beta-YF3-type SmF$_3$; DFT (r2SCAN); calculated density: 6.71 g cm⁻³; energy relative to competing phases: -1061 meV per atom [experiment: density 6.643 g/cm³ (orthorhombic YF3 type, X-ray density, X-ray diffraction)]
Nb$_2$Si [Fddd, no. 70]; DFT (r2SCAN); atomic volume: 16.3 Å³/atom
(1 0 2)-oriented Ba$_2$RuN$_4$ surface [Pnma, no. 62]; r2SCAN+rVV10; γ$_{surf}$: 0.80 J m⁻²
CsCl-type ScIr; DFT (r2SCAN); formation enthalpy: -1.12 eV atom⁻¹ [experiment: formation enthalpy -179.4 kJ/mol, or -0.9297 eV/atom (powder, direct synthesis calorimetry)]
CsCu$_3$O$_2$ [P$\bar{3}$m1, no. 164]; DFT (r2SCAN); atomic volume: 21.0 Å³/atom [experiment: volume 21.65 Å³/atom (diffraction)]
(0 0 1)-oriented U$_3$Hf$_5$C$_8$ surface [C2/m, no. 12]; RPBE; RPBE E$_{ads}$(N$_2$, molecular): -0.08 eV
(0001)-oriented Tl$_4$Cu$_5$Sc$_9$S$_{18}$ surface [P31m, no. 157]; r2SCAN+rVV10 (remark: may be polar); γ$_{surf}$: 0.24 J m⁻²
TlCrReO8 [P-3]; r2SCAN+rVV10; bulk modulus K: 21 GPa
Bi$_{16}$NiPtTi$_{14}$O$_{56}$ [C2, no. 5]; DFT (r2SCAN); formation enthalpy: -2.23 eV atom⁻¹
A15 Fe, double counting: fixed, kelvin: 600; r2SCAN+DMFT at 600 K with a fixed double counting; proportion of states on the magnetic ions at the poorer edge of the DMFT band gap, defined as 0 if the gap is absent or set by a broad band: 0.00 %
Zn$_5$SbO$_7$F [Pmn2$_1$, no. 31]; r2SCAN+U, scaled to measurement; Mn²⁺ luminescence energy from r2SCAN+U: 2.53 eV
Tl2LaCl5 [Pnma]; hybrid DFT (HSE06); calculated energy band gap: 4.26 eV
Ba2NbO4 [I4/mmm]; DFT (r2SCAN); net magnetization: 0.00 μB/atom
HAsO$_3$ [P$\bar{1}$, no. 2]; r2SCAN+D4; bulk modulus K: 82 GPa
AgGaP$_2$S$_6$ [P312, no. 149]; r2SCAN+rVV10; interlayer slip barrier per unit area: 1.14 meV/Å^2
RbBaZrNbO$_6$ [P4$_2$/mmc, no. 131]; DFT (r2SCAN); static permittivity ε$_s$ in the screened Coulomb potential of a point charge: 228.3
Sr2MgCdAs2Se [R3m]; r2SCANh; formation enthalpy: -1.41 eV atom⁻¹
LiMgAlO$_3$ [P3$_1$12, no. 151]; DFT (r2SCAN); formation enthalpy: -2.92 eV atom⁻¹
Fe$_3$V$_2$O$_8$(AsO$_4$) [Cmcm, no. 63], (1 3 2) facet; r2SCAN+U; γ$_{surf}$: 0.66 J m⁻²
BaSrAg4Si2S8 [P222]; r2SCAN+rVV10; net magnetization: 0.00 μB/atom
YNiP2 [I-4m2], (103) surface; DFT (r2SCAN); molecular H$_2$S adsorption energy (DFT, r2SCAN): -0.65 eV
RbSrCaNF$_2$ [P3m1, no. 156]; DFT (r2SCAN); calculated density: 3.97 g cm⁻³; energy relative to competing phases: 55 meV per atom; cohesive energy: 4.23 eV atom⁻¹
Pd$_4$GeP [Pnma, no. 62]; DFT (r2SCAN); formation enthalpy: -0.49 eV atom⁻¹
Ni$_8$Nb$_{15}$WO$_{48}$ [P1, no. 1]; r2SCAN+U; calculated density: 5.80 g cm⁻³; energy relative to competing phases: 4 meV per atom